Computed values

- OsCl₂F₆ (#148): DFT (LDA) magnetic moment 0.2 μB/atom
- VTiHfTe₆ (#156), -1.6% (0001) biaxial strain: rev-vdW-DF2 magnetic moment 0.1 μB/atom
- Eu2Ag11Cu (Pmc21): PBE+U magnetic moment 0.0 μB/atom
- ε-triiron nitride: MS1 magnetic moment 1.6 μB/atom [observed: saturation moment per atom 1.49 μB (ε, 298 K)]
- Cd₄Rh₂Mn (#123), with the lattice vectors of MnRh₂Ga₄: BEEF-vdW magnetic moment 0.0 μB/atom
- Cu₄Sc₃ (#139), +1.6% (001) biaxial strain: r²SCAN+rVV10 magnetic moment 0.1 μB/atom
- VNb₂ZrN₄ (#10), spins antiparallel between neighbouring (100) planes: DFT (r2SCAN) magnetic moment 0.0 μB/atom
- VBaP₂ (#129): DFT-PBEsol magnetic moment 0.1 μB/atom
- AuNiCr₂ (#123), under uniaxial strain of +2.4% in the [110] direction: MN15-L magnetic moment 0.0 μB/atom
- MnPdSeS3 (Cm), +1.6% uniaxial strain along [010]: rev-vdW-DF2 magnetic moment 0.4 μB/atom
- L12 Pd₃V, +1% equibiaxial strain in (001), other strain components zero: AM05 magnetic moment 0.3 μB/atom
- L21 GaCo₂Fe, +0.8% (001) biaxial strain: mBEEF magnetic moment 1.3 μB/atom [observed: unstrained GaCo2Fe (Fm-3m): saturation moment per atom 1.29 μB (at 4.2 or 5 K)]
- Cr3FeAl4 (P4/mmm): DFT (r2SCAN) (remark: not the ground state) magnetic moment 1.3 μB/atom
- iron (#225), under uniaxial strain of +1% in the [111] direction: DFT-PBEsol (remark: doubtful) magnetic moment 0.4 μB/atom [observed: unstrained Fe (Im-3m): saturation moment per atom 2.216 μB (extrapolated to 0 K)]
- U₂N₂S (#164): DFT (r2SCAN) magnetic moment 0.8 μB/atom
- cerium fluorosulfide (#129): vdW-DF2 magnetic moment 0.3 μB/atom
- CrMgH₆ (#148): OFR2 magnetic moment 0.3 μB/atom
- PbFe₂Ba₃O₉ (#164): hybrid DFT (HSE06) magnetic moment 0.5 μB/atom
- Ga₂Ni₄GdLa (#187), pressurized to 12 GPa: PBEsol+U magnetic moment 0.9 μB/atom
- CrRuFeAl (F-43m): DFT (LDA) magnetic moment 0.2 μB/atom
- Al₄CuZnO₈ (#216), pressurized to 8 GPa: PBEsol+U magnetic moment 0.1 μB/atom
- Na3PuO4 (Fmmm): AM05+U magnetic moment 0.4 μB/atom
- MnMg₆As₂ (#189), under uniaxial strain of +1.5% in the [0001] direction: PBEsol+SOC magnetic moment 0.4 μB/atom
- Ni₇Rh (#225), -1.6% (001) biaxial strain: hybrid DFT (HSE06) magnetic moment 0.9 μB/atom
- copper manganite (#227), moments at tetrahedral angles: DFT-PBEsol magnetic moment 0.0 μB/atom
- Ru₄OsCrHf₆ (#71): DFT-PBEsol magnetic moment 0.1 μB/atom
- Co2In3 (P-3m1): DFT (r2SCAN) magnetic moment 0.4 μB/atom
- Co2P2O7 (C2/m): MS0 magnetic moment 0.5 μB/atom
- Ga₅AlFe₁₀ (#71): DFT (LDA) magnetic moment 1.2 μB/atom
- CoAg₂I₄ (#111), magnetic configuration: parallel: sX-LDA magnetic moment 0.4 μB/atom
- CoMnGe (#194): HISS magnetic moment 1.5 μB/atom [observed: saturation moment per atom 0.9267 μB (hexagonal Ni2In-type, literature measurement)]
- CuNpPO (#129), under uniaxial strain of +2.4% in the [001] direction: BLYP+U magnetic moment 0.8 μB/atom